DFT results

r2SCAN predicts that cubic Cu32N [Pm-3m, #221] (treated as non-magnetic) has a mass density of 9.05 g/cc, a cohesive energy of 3.86 eV atom⁻¹ and a DOS(E_F) of 0.295 per eV per atom. HSE06 gives orthorhombic Sr3SiCl2 [Immm, #71] a computed min. direct gap of 0.55 eV and a computed energy gap including spin-orbit interaction of 0.41 eV. vdW-DF3-opt2 predicts that HgCdAsBr [Pmma] has a mean atomic volume of 31 Å³/atom. r²SCANh gives monoclinic ordered Ba1.875Ca0.125SnO4 [Cm, #8] a computed energy band gap of 4.4 eV. the study of a defect (r²SCAN, along one configuration coordinate) predicts that Ti on Cu's site in Cu2GeTeS2 [Imm2] has a full width at half-maximum (FWHM) of the defect-related PL band at 300 K of 0.36 eV and a Huang-Rhys factor of the defect of 25.2. DD-r²SCANH with spin-orbit coupling predicts that Ag4Hg3Sn2Se9 [P1] has an E_g^dir − E_g (DD-r2SCANH) of 0.00 eV. r²SCAN+rVV10 predicts that the (10-14) surface of AgPbBr3 [R3c] has a surface formation energy of 0.3 J m-2. r²SCAN+rVV10 predicts that a monoclinic Pb2Ti3O8(100) slab [C2/m, #12] has an ionization energy of 5.1 eV. r²SCAN+U gives orthorhombic YCrO3 a mass density of 5.73 g/cc and an energy above the lowest-energy combination of other phases of -59 meV per atom. In the lab, it shows a density of 5.746 g/cm³ (perovskite, from unit-cell volume). r²SCAN+rVV10 gives alpha-PbO2-type SnO2 [Pbcn] a net magnetic moment μ of 0.0 Bohr magnetons per atom. HSE06+D3 gives trigonal Mg2Ga2Te5 [P-3m1, #164] a net magnetic moment μ of 0.0 Bohr magnetons per atom. r²SCAN+U predicts that tetragonal BaTi4O6 [P4/mmm, #123] has a formation enthalpy of -2.9 eV atom⁻¹. r2SCAN predicts that tetragonal Sc2Pt2Sn [P4/mbm, #127] has a mass density of 10.46 g/cc, a cohesive energy of 5.69 eV atom⁻¹ and a DOS(E_F) of 0.51 per eV per atom. r²SCAN+rVV10, averaged at 300 K predicts that La2CoGaO6 [R-3] has a mean hole effective mass m_h* of 4.53 m_0. r2SCAN predicts that monoclinic NaGaP [C2/m, #12] has a formation enthalpy of -0.5 eV atom⁻¹. r2SCAN predicts that tetragonal Sr2MnSi2O7 [P-421m, #113] has a maximum atomic magnetic moment μ_max of 3.99 μB, a saturation magnetisation μ_0M_s of 0.00 T and a min(E_non-FM) − E_FM of -3 meV per magnetic atom. r²SCAN+U predicts that Gd2Ti2O7 [Fd-3m] has an incompressibility of 201 GPa. As measured, it has a bulk modulus of 176 GPa (high-pressure X-ray diffraction). r2SCAN predicts that orthorhombic Ta2Ge [Pnma, #62] has a degree of elongation of the equilibrium particle shape of 1.03, an ECS flatness of 1, a dominant facet family's share of the equilibrium crystal shape (ECS) area of 39 %, an area-weighted mean surface energy from the Wulff construction of 2.204 J m-2, a formation energy of a 5 nm nanoparticle of -0.087 eV atom⁻¹ and a Wulff shape sphericity Ψ of 0.94. a hydrogen-like model (on r²SCAN+rVV10's band mass) gives the Li interstitial (Li(i)) in orthorhombic SrCaGe [Pnma, #62] (remark: a hydrogen-like estimate) a donor depth below E_c of 0.01 eV and a distance of the deepest charge transition level from the closer band edge of 0.01 eV. r²SCANh predicts that Lu6In5SbO18 [Cm] has a computed min. direct gap of 2.38 eV, a computed energy gap including spin-orbit interaction of 2.06 eV, a mass density of 8.28 g/cc and an energy above the lowest-energy combination of other phases of 81 meV per atom. r2SCAN predicts that tetragonal ordered Zr0.5Ti1.5Ge [I4mm, #107] has a formation enthalpy of -0.7 eV atom⁻¹. r²SCAN+U predicts that Cu2CoO3 [Pmmn] has a formation enthalpy of -0.9 eV atom⁻¹. HSEsol predicts that LaV3O9 [C2221] has a net magnetic moment μ of 0.0 Bohr magnetons per atom. r2SCAN predicts that tetragonal YCuSb2 [P4/nmm, #129] has a mass density of 7.19 g/cc, an energy above the lowest-energy combination of other phases of 0 meV per atom, a cohesive energy of 3.98 eV atom⁻¹ and a DOS(E_F) of 0.30 per eV per atom.